LDA run on Al2B3P5 [#8], (010) facet, 6.8 Å thick layer finished: calculated band gap = 0.73 eV
SCAN run on Pt6GeGaSi [P-6] finished: calculated band gap = 0.00 eV
HSE06@PBE run on silicon dioxide (SiO2) [#33] finished: calculated band gap = 7.54 eV; vs experiment: SiO2 (phase not stated): band gap = 9.0 eV (300 K)
LDA run on InAgSeS [#24] finished: calculated band gap = 0.00 eV
MS2 run on ZB gallium(III) arsenide, (110) facet, 8.2 Å thick layer finished: calculated band gap = 1.21 eV; vs experiment: bulk GaAs (F-43m): band gap = 1.42 eV (300 K, bulk)
SCAN run on dicopper tin trisulfide (Cu2SnS3) [#9], (010) facet, 11.4 Å thick layer finished: calculated band gap = 0.24 eV
HSEsol run on β-silicon nitride, (0001) facet, 4.4 Å thick layer finished: calculated band gap = 2.43 eV; vs experiment: bulk Si3N4 (amorphous): band gap = 5.0 eV (298 K)
GGA-PBEsol run on TaWMoSi6 [Fmm2], (100) surface, 6.8 Å film finished: calculated band gap = 0.00 eV
r2SCAN+rVV10 run on 1T-HfSe2 [P-3m1], sheet, 2 layers finished: calculated band gap = 0.76 eV; vs experiment: bulk HfSe2 (1T octahedral layered, P-3m1): band gap = 1.13 eV
HSE06@PBE run on ZnCd2MgS4 [#38] finished: calculated band gap = 2.74 eV
LAK run on Zn2TeSe [#115] finished: calculated band gap = 1.68 eV; vs experiment: ZnSe0.5Te0.5 (alloy, F-43m): band gap = 2.12 eV
vdW-DF-cx run on SnSiO4 [#113], (100) facet, 8.9 Å thick layer finished: calculated band gap = 2.01 eV